DFT results

formula  symmetry  functional  remark  ΔHf [eV atom⁻¹]  experiment
tetragonal NiIn₅  P4/mmm  PBEsol  -  0.00  -
tetragonal YGaCu₂O₂Se₂  P4mm  HSE06  doubtful: it includes the strain energy of another functional's geometry  -1.40  -
SrTl2Se2O8  R-3m  SevenNet-0 (machine-learned potential)  -  -1.26  -
cubic Sr₃GeS  Pm3̄m  MACE-MPA-0 (machine-learned potential)  -  -0.86  -
RuAuCd2In2  P4/mmm  r²SCAN  -  -0.01  -
trigonal Cr₂AsTe₆  P3̄1m  r²SCAN+rVV10  -  -0.22  -
Hg2Li2SrP2  R-3m  HSE06  doubtful: it includes the strain energy of another functional's geometry  -0.40  -
Zn2Cd3S3Se2  Imm2  MACE-MPA-0 (machine-learned potential)  -  -0.68  -
Gd3S2F4  I4/mmm  PBEsol  -  -3.28  -
monoclinic LaAg₂Zn  C2/c  AM05  doubtful: it includes the strain energy of another functional's geometry  -0.23  -
tetragonal AgNi  P4/mmm  PBEsol  -  0.28  -
Y2Ga4AlInN8  Amm2  LDA  doubtful: it includes the strain energy of another functional's geometry  -0.90  -
tetragonal LaRu₂In₂B  P4/mmm  PET-OMat-S (machine-learned potential)  -  -0.34  -
cubic LiHfPtGa  F4̄3m  r²SCAN  -  -0.92  -
triclinic Ta₃WAs₄  P1̄  r²SCAN  -  -0.43  -
orthorhombic Fe₃Ir  Immm  PBEsol  -  0.00  -
pyrochlore Pb2Ta2O7  Fd-3m  r²SCAN  -  -2.49  -
tetragonal Na₂H₄AlO₄Cl  P4/nmm  MACE-MPA-0+D3(BJ) (machine-learned potential)  -  -1.88  -
trigonal Hg₂BeTe₃  P3̄m1  PBEsol+D3(BJ)  -  0.01  -
B2 ScRh  Pm3̄m  LDA  -  -1.03  formation enthalpy = -189 kJ/mol (powder, direct synthesis calorimetry)
orthorhombic MgIr₂Pb₂  Pmmn  HSE06  doubtful: it includes the strain energy of another functional's geometry  -0.06  -
trigonal ZrHfGaC  P3m1  MACE-MPA-0 (machine-learned potential)  -  -0.78  -
rhombohedral SnSHCl  R3m  RPA@r²SCAN  -  -0.01  -
hexagonal PtCu₆Tl  P6̄m2  PBEsol  -  0.04  -